First-principles data

formula & symmetry & case & method & remark & result & measured \\
\hline
SnGePb$_4$ & Cm & - & DFT-PBEsol & - & density of states within about 0.2 eV of the Fermi level 0.215 states/eV per atom & - \\
RuPd4CoSi3 & Amm2 & - & MACE-MPA-0 (machine-learned potential) & - & shear modulus (Hill average) 54.97 GPa; Young's modulus (Hill average) 150.7 GPa; Poisson's ratio (Hill average) 0.370; longitudinal speed of sound in a polycrystal 5.434 km/s; transverse speed of sound in a polycrystal 2.465 km/s; elastic Debye temperature 346.1 K & - \\
YNi$_2$Ge$_2$ & P4/nmm & - & SOGGA11 & - & volume 17.0 Å³ per atom & - \\
Cd$_2$HfZrN$_4$ & P2/m & - & TASK & doubtful & hole mass (harmonic mean over directions) 0.604 m_e & - \\
W$_3$CoNi$_4$ & P4/mmm & lattice fixed to that of Fe$_3$CoNi$_4$ & DFT-PBEsol & - & mean distance to the nearest neighbour 2.407 Å; mean distance from the W site to its 12 nearest neighbours 2.508 Å & - \\
CoAg$_2$Cu & P4/mmm & - & DFT-r2SCAN & - & magnetic moment 0.49 μB per atom & - \\
Ga$_2$TaSbO$_8$ & Cmmm & - & DFT-PBEsol & - & electron effective mass 0.56 electron masses & - \\
monoclinic wolframite-type CuWO$_4$ & - & - & HSE12 & not the ground state & computed band gap 3.93 eV & CuWO4 (P-1): band gap 2.3 eV \\
BaSrAgBi & F$\bar{4}$3m & biaxially strained by +2% in the (111) plane & LAK & - & energy relative to the unstrained cell 4.243 meV/atom; mean in-plane stress, positive in tension 0.951 GPa & - \\
Pt$_2$Zn & P6$_3$/mmc & - & DFT-PBEsol & without LO-TO splitting & highest zone-center phonon 220 cm⁻¹ & - \\
Fe$_6$GaGe & P$\bar{6}$m2 & biaxially strained by -3% in the (0001) plane & DFT-PBEsol & - & volume 11.0 Å³ per atom & - \\
Ta$_2$Re$_4$W & C2/m & - & r2SCAN-L & - & density of states within about 0.2 eV of the Fermi level 0.686 states/eV per atom & - \\
argyrodite Li$_6$PO$_5$Cl & - & - & RPA@r2SCAN & - & formation energy -2.39 eV per atom & - \\
FeIr$_3$Ga$_2$ & P4/mmm & - & SevenNet-0 (machine-learned potential) & without LO-TO splitting & highest zone-center phonon 232 cm⁻¹ & - \\
Rb$_2$GeCl$_4$ & C2/m & - & PET-OMat-S (machine-learned potential) & - & lowest optical phonon at the zone centre (negative if imaginary) -99.84 cm⁻¹ & - \\
C$_{10}$H$_6$Al$_2$F$_4$N$_4$ & C2/m & - & HSE06+D3 & - & computed smallest direct gap 4.912 eV; hole mass (harmonic mean over directions) 3.372 m_e & - \\
Ca$_2$Zr$_2$N$_5$ & P4/mmm & - & MACE-MPA-0 (machine-learned potential) & - & volume 15.5 Å³ per atom & - \\
NaZnBiSb & I4/mmm & - & DFT-HSE06 & - & volume 28.3 Å³ per atom & - \\
LaTa3O9 & Pnma & - & DFT-r2SCAN & - & formation energy -3.31 eV per atom & - \\
SrPtBr6 & R-3 & - & DFT-HSE06 & - & elastic constant C33 38.55 GPa; elastic constant C44 11.87 GPa; Poisson's ratio (Hill average) 0.306; longitudinal speed of sound in a polycrystal 2.516 km/s; transverse speed of sound in a polycrystal 1.330 km/s; elastic Debye temperature 140.2 K & - \\
hexagonal Pu$_2$O$_3$ & - & - & PBEsol+U & - & largest spin moment on one atom 5.088 μB & ordered moment 0.6 μB (for Pu, below 19 K, by neutron diffraction, on a polycrystal) \\
Y$_2$Mn$_3$OsSi$_4$ & P$\bar{4}$m2 & - & DFT-r2SCAN & - & elastic constant C13 83.13 GPa; elastic constant C33 230.0 GPa; elastic constant C44 104.1 GPa; largest spin moment on one atom 3.011 μB; Poisson's ratio (Hill average) 0.233; longitudinal speed of sound in a polycrystal 6.195 km/s & - \\
C$_2$N$_2$Se & Cmce & - & mTASK & - & electron effective mass 1.31 electron masses & - \\
Mn$_2$FePdNi$_2$ & P3m1 & - & DFT-r2SCAN & - & computed band gap 0.00 eV & - \\